OFR2 run on Heusler-type Mn3Si finished: volume = 10.9 Å^3/atom [observed: volume = 11.67 Å³/atom (diffraction)]
PBE0 run on sulvanite Cu3NbSe4 in P-43m, on the r2SCAN structure finished: calculated direct band gap = 3.44 eV [observed: smallest direct gap = 2.45 eV (powder, optical absorption)]